First-principles data

Compound  Space group  Theory  Atomic volume [Å^3/atom]  measured
tetragonal Cs2RbBaBi4O12  P4/mmm  r2SCAN+rVV10  15.7  -
Na2S3  Cmc21  r2SCAN+rVV10  20.8  -
trigonal Si3N4  P3  r2SCAN  10.4  Si3N4 (P63/m): volume 10.42 Å³/atom (diffraction)
monoclinic Zn2Mn2GeO8  C2/m  r2SCAN  10.2  -